First-principles data

Q: What does r²SCAN+rVV10 give for LiMgSn [P6$_{3}$/mmc, no. 194]?
A: The flat-surface absorptance averaged over the solar spectrum is 34 %, the −ε$_{1}$/ε$_{2}$ at 1064 nm is 0.92, the reflectance at 1064 nm is 61 %, the visible light transmission (VLT) at 10 nm film thickness is 13 % and the reflectance difference between polarizations at 1064 nm is 50 points.

Task: estimate the Slack's formula on r²SCAN's elastic constants result for NaTaN$_{2}$ [R-3m, no. 166].
Answer: phonon thermal conductivity at T = 300 K (Slack model) 41.3 W/(m K)

Q: What does r²SCAN+rVV10 give for Cr$_{2}$Se$_{3}$ [R-3c, no. 167]?
A: The volume is 19.8 Å^3/atom.
Measurements on Cr2Se3 (R-3) find a volume of 19.49 Å³/atom (diffraction).

Q: What does r2SCAN give for CaPdCd [P-62m, no. 189] (wavelength: 633, thickness: 10)?
A: The minimum ħω_p over polarizations is 4.31 eV, the reflectance at 633 nm is 74 %, the −ε$_{1}$/ε$_{2}$ at 633 nm is 1.36, the L* colour parameter is 85, the colour coordinate a* is 1 and the b* is 15.